Calculated properties

When SrMgO2 (strontium magnesium oxide) (space group Cmcm, no. 63) is calculated with RS-DDH, the calculated band-gap energy is 6.33 eV.
We ran HSE06+D3 on 1T-PtS2 (space group P-3m1) (+6.75% shear strain between [11-20] and [0001]) and found that its m_e* is 0.31 m0.
We ran OFR2 on Ge5P8Zr (space group I-4, no. 82) and found that its N(E) within ~0.4 eV of E_F is 0.267 states/eV per atom.
When NbWS3Se (space group R3m) is calculated with vdW-DF2, the N(E) within ~0.2 eV of E_F is 0.493 states/eV per atom.
When ZrMnZn3Hg (space group R3m) (+1.6% uniaxial strain along [0001]) is calculated with HSE06, the calculated band-gap energy is 0.00 eV.
When CrSn2 intermetallic (space group P6222, no. 180) (-0.75% biaxial strain in the (0001) plane) is calculated with PBEsol, the average volume per atom is 19.4 Å3/atom. In experiments on unstrained CrSn2 (Fddd), the volume is 19.68 Å³/atom (diffraction).
We ran HSE06 on Zr6WSb2 (space group P-62m) and found that its calculated band-gap energy is 0.00 eV.
We ran HSE06+D3(BJ) on C4H5N3O2 (space group P1, no. 1) (at 4.5 GPa) and found that its lowest ω_opt(Γ) (< 0 if imaginary) is 110.5 cm^-1.
We ran PBEsol on C4MoTi2V4W (space group Cm, no. 8) and found that its E_form is -0.51 eV per atom.
We ran PET-OMat-S (machine-learned potential) on Ti2Fe2RhCuAl2 (space group P-4m2) and found that its elastic stiffness constant C44 is 98.08 GPa, its isotropic Poisson ratio (VRH) is 0.278, its longitudinal sound velocity v_l (polycrystalline) is 6.468 km s⁻¹, its polycrystalline shear wave velocity is 3.584 km s⁻¹ and its elastic Debye temperature θ_D is 503.8 K.
When La2InO2 (lanthanum indium oxide) (space group I4/mmm, no. 139) (+1.6% biaxial strain in the (001) plane) is calculated with PBEsol, the energy relative to the unstrained structure is 3.034 meV per atom and the average in-plane stress (σ_xx + σ_yy)/2 (tensile > 0) is 1.325 GPa.
We ran r²SCAN on O2Pb2Se2Zr (space group I4/mmm, no. 139) and found that its E_form is -1.75 eV per atom.
When SnSi2 (tin silicide) (space group Pmna, no. 53) (+1% uniaxial strain along [010]) is calculated with GFN1-xTB (tight binding), the energy relative to the unstrained structure is 0.689 meV per atom and the applied uniaxial stress (σ > 0 for tension) is 0.706 GPa.
We ran PBEsol on YTaO4 (yttrium tantalum oxide) (space group P-4m2, no. 115) (at 10 GPa) and found that its lowest ω_opt(Γ) (< 0 if imaginary) is -127.4 cm^-1.
When FeIr2Zn intermetallic (space group P4/mmm, no. 123) is calculated with MACE-MPA-0 (machine-learned potential) (remark: not the ground state), the elastic stiffness constant C44 is 102.4 GPa, the isotropic Poisson ratio (VRH) is 0.330, the longitudinal sound velocity v_l (polycrystalline) is 4.683 km s⁻¹, the polycrystalline shear wave velocity is 2.358 km s⁻¹ and the elastic Debye temperature θ_D is 327.3 K.
When Zr5Ge (zirconium germanide) (space group P-62m, no. 189) is calculated with r2SCAN+rVV10, the average volume per atom is 21.5 Å3/atom.
When Pd6In intermetallic (space group R-3, no. 148) is calculated with r²SCAN, the E_form is -0.16 eV per atom.
When Co2Ga2IrMn2Pd (space group P-4m2, no. 115) is calculated with PBEsol, the magnetic moment per atom is 1.13 Bohr magnetons per atom.
We ran PET-OMAD-S (machine-learned potential) on Cd4Hg3Se3Te4 (space group R3m, no. 160) and found that its average volume per atom is 31.7 Å3/atom.
We ran LDA on Pd3In2Sn3 intermetallic (space group R-3m, no. 166) and found that its average volume per atom is 19.4 Å3/atom.
When bcc K is calculated with LDA, the elastic stiffness constant C44 is 4.08 GPa and the isotropic Poisson ratio (VRH) is 0.328. In experiments on it, the C44 is 1.88 GPa (bcc, single crystal, 295 K, adiabatic) and the Poisson's ratio is 0.35 (bcc, polycrystal, derived from measured elastic moduli).
We ran PBEsol on Ga2SSeTe (space group Cm, no. 8) and found that its m_e* is 0.14 m0.
We ran r2SCAN-L on Pb2Sn3O8 (space group C2/m) and found that its m_e* is 0.42 m0.
When Pd3In intermetallic (space group Pm-3m, no. 221) is calculated with rSCAN, the average volume per atom is 16.0 Å3/atom.